Q: What does hybrid DFT (HSE06) give for the (11-20) surface of MgHgTe2 (P3m1) (6.9 Å film)?
A: The EA is 3.53 eV.

Task: estimate the WC result for a (110)-oriented surface of TiRuRhAl (#216) (8.5 Å thick).
Answer: N(E) within ~0.2 eV of E_F 0.516 states/eV per atom

Task: estimate the BLYP+U+SOC result for U3O8 (P-31m) (remark: doubtful).
Answer: N(E) within ~0.4 eV of E_F 0.208 states/eV per atom

Q: What does PET-OMat-S (machine-learned potential) give for Ni2Pd4AgBi (P4/mmm)?
A: The Voigt–Reuss–Hill shear modulus is 39.46 GPa, the Young's modulus E in the Hill approximation is 108.1 GPa, the stiffness matrix element C11 is 205.6 GPa, the stiffness matrix element C12 is 82.68 GPa, the stiffness matrix element C13 is 124.7 GPa and the stiffness matrix element C33 is 174.7 GPa.

Task: estimate the DFT (r2SCAN) result for the (10-11) surface of W7Cr6 (R-3m) (12.4 Å film).
Answer: N(E) within ~0.2 eV of E_F 0.938 states/eV per atom

Task: estimate the rev-vdW-DF2 result for a sheet of W2MoS4Te2 (Cm) (2 layers) (remark: doubtful).
Answer: electron effective mass 0.72 m0

Task: estimate the r²SCAN+D3(BJ)+SOC result for a (001)-oriented surface of Ca2Ir2GaAl (#15) (6.2 Å thick).
Answer: N(E) within ~0.2 eV of E_F 0.478 states/eV per atom

Q: What does optB86b-vdW give for a neutral Ga vacancy (site 4 of 4) in In3Ga4As7 (P1) (28-atom cell, from the pure elements) (remark: doubtful: it includes the strain energy of another functional's geometry)?
A: The E_form is 2.81 eV.

Task: estimate the DFT (r2SCAN) result for a neutral Pd vacancy in Zr2PdCu3In2 (P-4m2) (32-atom cell, from the pure elements).
Answer: E_form 1.55 eV

Q: What does MACE-MPA-0 (machine-learned potential) give for As_Se in Mg3HgSe4 (#215) (1 out of 16)?
A: The ΔE_sub is 1.78 eV.

Q: What does DFT (r2SCAN) give for RbSe (#157)?
A: The unit cell dimension a is 9.347 angstrom and the lattice parameter c is 6.246 angstrom.

Task: estimate the DFT-PBEsol result for chalcopyrite copper gallium ditelluride.
Answer: volume 26.8 A^3/atom

Q: What does hybrid DFT (HSE06) give for LaPd4Sn2 (#140)?
A: The computed bandgap energy is 0.00 eV.

Task: estimate the mBEEF result for MoCo3Al2 (#123).
Answer: N(E) within ~0.4 eV of E_F 0.476 states/eV per atom

Task: estimate the PBEsol+DMFT result for Ti_Mn in manganese aluminum (MnAl) (#221) (1 out of 16).
Answer: largest local d moment surviving at long times in the paramagnet 2.640 μ_B and largest instantaneous d-shell moment m_inst 3.007 μ_B

Task: estimate the DFT-PBEsol result for a (11-20)-oriented surface of V3WAl2C2 (#156) (4.4 Å thick).
Answer: surface energy per unit area 2.99 J m⁻²

Task: estimate the MACE-MPA-0 (machine-learned potential) result for NaMoF6 (Fm-3m).
Answer: volume 20.1 A^3/atom
As measured, it has a volume of 17.19 Å³/atom (diffraction).

Q: What does DFT-PBEsol give for the (110) surface of Ti2V2Ir (I4/mmm) (6.4 Å film)?
A: The surface energy per unit area is 2.54 J m⁻².

Task: estimate the vdW-DF3-opt1 result for a (010)-oriented surface of SrCa5S6 (#12) (6.0 Å thick).
Answer: VBM depth below vacuum 4.25 eV

Task: estimate the DFT (LDA) result for a (001)-oriented surface of rutile vanadium(IV) oxide (4.2 Å thick).
Answer: N(E) within ~0.2 eV of E_F 0.447 states/eV per atom, spin polarization around the Fermi energy 91.65 % and maximum local spin moment 0.757 μ_B

Q: What does hybrid DFT (HSE06) give for a (11-20)-oriented surface of RbGeVCl6 (#149) (6.5 Å thick)?
A: The EA is 3.92 eV.

Q: What does vdW-DF-cx give for Nb_Al (site 2 of 2) in calcium monoaluminate (CaAl2O4) (#11) (1 out of 8)?
A: The net magnetic moment of the simulation cell (spin only) is 1.999 μ_B.

Q: What does HISS+SOC give for a (100) film of KLiS (about 13 Å thick)?
A: The computed bandgap energy is 3.76 eV.

Task: estimate the BEEF-vdW result for the (100) surface of Ta4Ir (I4/m) (3.6 Å film) (remark: doubtful).
Answer: N(E) within ~0.2 eV of E_F 0.959 states/eV per atom

Task: estimate the HISS result for Ru10CuRh5Pt4 (#6) (near configuration) (remark: doubtful: it includes the strain energy of another functional's geometry).
Answer: pair interaction energy E_int (negative values indicate attraction) 0.182 eV

Task: estimate the HISS result for a (110)-oriented surface of Fe3CoPt4 (#123) (3.8 Å thick).
Answer: computed bandgap energy 0.00 eV

Q: What does hybrid DFT (HSE06) give for Ba2PdPtS12 (#2)?
A: The average distance between Pd and its 4 nearest neighbours is 2.359 angstrom.

Task: estimate the MS0 result for a (100) film of CeCu2Si2 (thickness of about 8 Å, with substitution of the outermost Ce by Y).
Answer: N(E) within ~0.2 eV of E_F 0.707 states/eV per atom

Task: estimate the vdW-DF3-opt2 result for BaRh2Zn2 (I4/mmm).
Answer: N(E) within ~0.2 eV of E_F 0.419 states/eV per atom

Q: What does PET-OMAD-S (machine-learned potential) give for Ga6Al2As7Sb (#8)?
A: The Debye temperature from elastic constants is 308.5 K.

Q: What does hybrid DFT (HSE06) give for YSc2Sb3 (I4/mmm)?
A: The N(E) within ~0.2 eV of E_F is 0.101 states/eV per atom.

Task: estimate the DFT (LDA) result for Sc_i× in MgY3Sc3Se8 (#166) (relative to the pure elements, supercell of 30 atoms) (remark: doubtful: it includes the strain energy of another functional's geometry).
Answer: E_form -0.73 eV